Simulation summary

## trigonal AlGaIn2N4 (space group P3m1), P3m1 ordered phase, 40% dissimilar pairs
GFN1-xTB (tight binding) results
volume: 14.9 Å³ per atom

## GeBi2Te4 (space group I-4m2)
PET-MAD-S 1.6 (machine-learned potential) results
volume: 33.7 Å³ per atom
measured: GeBi2Te4 (R-3m): volume = 29.61 Å³/atom (diffraction)

## rhombohedral BiKO2 (space group R-3m)
r2SCAN+D3(BJ) results
volume: 17.1 Å³ per atom
measured: BiKO2 (C2/c): volume = 18.92 Å³/atom (diffraction)

## orthorhombic MoO9W2 (space group Cmmm), ε_[001] = -0.8%, uniaxial
PET-MAD-S 1.6 (machine-learned potential) results
volume: 14.8 Å³ per atom

## monoclinic O4TiZr (space group P2/c)
PET-OMat-S (machine-learned potential) results
volume: 13.2 Å³ per atom

## orthorhombic Ag2FeO3Rb (space group Pnma)
PBE+U results
volume: 16.3 Å³ per atom

## cubic BrCs4I3 (space group Im-3m), pressurized to 1.5 GPa
PET-OMat-S+D3(BJ) (machine-learned potential) results
volume: 41.8 Å³ per atom

## tetragonal GeLaNbO8Si (space group I-4m2)
SevenNet-l3i5 (machine-learned potential) results
volume: 12.6 Å³ per atom

## monoclinic AlGaIn2N8Sc4 (space group Cm)
MACE-MPA-0+D3(BJ) (machine-learned potential) results
volume: 11.0 Å³ per atom

## alpha-MoTe2, -1.5% equibiaxial strain in (0001)
optB88-vdW results
volume: 26.0 Å³ per atom
measured: unstrained MoTe2 (P63/mmc): volume = 24.96 Å³/atom (diffraction)

## tetragonal InPS4 (space group I-4), ε_[100] = +3%, uniaxial
MACE-MPA-0 (machine-learned potential) results
volume: 25.9 Å³ per atom
measured: unstrained InPS4 (I-4): volume = 23.87 Å³/atom (diffraction)

## tetragonal Co3FeNi3Pd (space group P-4m2), ε_[001] = +2.4%, uniaxial
EAM (force field) results
volume: 11.7 Å³ per atom